First-principles data

Calculations on AuSnAs (R3m) with OFR2 (remark: doubtful) yield an electron band mass of 0.07 m₀.
With r2SCAN+rVV10, we obtain for χ-WCo₃ (+3% biaxial strain in the (10-10) plane, other dimensions held) a magnetization M of 0.5 μB per atom.
Calculations on ZrCu₂Ge (Fm3̄m) with LDA yield a lowest Γ-point phonon frequency excluding acoustic modes (imaginary reported as negative) of 131.7 cm⁻¹.
With PBEsol, we obtain for Cd₃Hg₂Se₅ (R3m) (+0.5% biaxial strain in the (10-10) plane) a lowest Γ-point phonon frequency excluding acoustic modes (imaginary reported as negative) of 18.28 cm⁻¹.
With PBEsol, we obtain for ScYPt₂ (Amm2) (remark: without LO-TO splitting) a highest optical phonon frequency at Γ of 198 cm⁻¹.
With r2SCAN, we obtain for YInS₂ (R3̄m) a directional harmonic mean hole mass ⟨1/m_h*⟩⁻¹ of 0.314 m₀.
With BLYP, we obtain for V₅Pt (P1̄) a density of states within about 0.4 eV of the Fermi energy of 0.929 states/eV per atom.
Calculations on BaSrOsH₆ (F4̄3m) with HSE06 yield an atomic volume of 13 Å^3/atom.
Calculations on C15 LaNi₂ (Fd3̄m) with MACE-MPA-0 (machine-learned potential) yield a lowest Γ-point phonon frequency excluding acoustic modes (imaginary reported as negative) of 89.90 cm⁻¹.
With r2SCANh, we obtain for YPdAs (F4̄3m) (on the lattice of YPdSb) a computed smallest valence-to-conduction band gap at the same k-point of 0.359 eV.
With r2SCAN, we obtain for VAsP (C2/m) an average distance from the V site to its 9 nearest neighbors of 2.546 Å.
Calculations on Heusler ScNi2Sn (Fm-3m) with optB86b-vdW yield a density of states within about 0.2 eV of the Fermi energy of 0.649 states/eV per atom and an average electron speed at the Fermi level of 3.768 10⁵ m/s.
With GW (G₀W₀@HSE06), we obtain for RbKCdS2 (I-4m2) a computed electronic band gap of 2.6 eV.
Calculations on SrZn₂O₃ (Cmmm) with CHGNet 0.3.0 (machine-learned potential) yield a lowest Γ-point phonon frequency excluding acoustic modes (imaginary reported as negative) of -169.4 cm⁻¹.
With PBEsol, we obtain for MgMoCl6 (R-3) an isotropic aggregate V_S of 2.539 km/s and a Θ_D (elastic) of 297.5 K.
With PBEsol, we obtain for δ-AuSn (-1.2% biaxial strain in the (0001) plane) a lowest Γ-point phonon frequency excluding acoustic modes (imaginary reported as negative) of 58.42 cm⁻¹.
Calculations on LiVTe₂ (P6₃/mmc) with PET-OMAD-S (machine-learned potential) yield an atomic volume of 21 Å^3/atom.
Calculations on TiPd₂ (I4/mmm) (+2% uniaxial strain along [100]) with LDA yield a lowest Γ-point phonon frequency excluding acoustic modes (imaginary reported as negative) of 142.9 cm⁻¹.
Calculations on PrCu2B2 (Fmmm) with PBEsol+U yield a magnetization M of 0.4 μB per atom.
Calculations on Eu3MgSe2Te2 (R3m) with PET-OMat-S (machine-learned potential) yield a G_Hill of 22.70 GPa, a Hill Young's modulus E_H of 57.48 GPa, an elastic tensor component C11 of 66.09 GPa, an elastic tensor component C12 of 27.01 GPa, an elastic tensor component C13 of 28.81 GPa and an elastic tensor component C33 of 67.41 GPa.
Calculations on stannite Cu₂CdSnSe₄ with HSE06 yield an atomic volume of 25 Å^3/atom. As measured, Cu2CdSnSe4 (I-42m) has a volume of 24.26 Å³/atom (diffraction).
Calculations on Ti₂SiSn (I4̄m2) with HSE06 yield a density of states within about 0.2 eV of the Fermi energy of 0.551 states/eV per atom, an average electron speed at the Fermi level of 4.031 10⁵ m/s, a G_Hill of 71.42 GPa, a Hill Young's modulus E_H of 182.2 GPa, an elastic tensor component C11 of 225.9 GPa and an elastic tensor component C12 of 143.4 GPa.
With BLYP, we obtain for Mg₄STe₃ (R3m) (remark: doubtful: it includes the strain energy of another functional's geometry) a ΔH_f of -1.2 eV atom⁻¹.
Calculations on Ba₄Ge₃O₁₀ (I4/mmm) (-1.5% uniaxial strain along [110]) with SCAN yield a computed electronic band gap of 1.0 eV.
With rVV10, we obtain for WMo3Se7Te (P3m1) (at 4.5 GPa) a computed smallest valence-to-conduction band gap at the same k-point of 1.177 eV.
Calculations on NbVPt₈ (Cmmm) with HSE06 yield a ΔH_f of -0.4 eV atom⁻¹.
Calculations on Sc₃Pd₂Ga₃Si (P6̄2m) with HSE06 yield an elastic tensor component C44 of 56.02 GPa, a Poisson's ratio ν_H in the Hill approximation of 0.277, a longitudinal wave velocity of the polycrystalline aggregate of 5.468 km/s, an isotropic aggregate V_S of 3.039 km/s and a Θ_D (elastic) of 388.6 K.
With HSE06, we obtain for double perovskite Sr2AlTaO6 (Fm-3m) (at 2 GPa) a computed electronic band gap of 5.2 eV.
Calculations on MgZnSe2 (P-4m2) (+2.25% biaxial strain in the (001) plane) with PBEsol yield a strain energy E_s of 3.876 meV per atom and a ⟨σ_∥⟩ (tension positive) of 1.214 GPa.
Calculations on chalcopyrite MgSiP₂ with PBEsol (remark: without LO-TO splitting) yield a highest optical phonon frequency at Γ of 480 cm⁻¹.
With r2SCAN, we obtain for Ta₃CuAl₂ (Pm) a ΔH_f of 0.0 eV atom⁻¹.
Calculations on CaC₂N₂SeS (P1̄) with MACE-MPA-0+D3(BJ) (machine-learned potential) yield a B_0 of 22 GPa.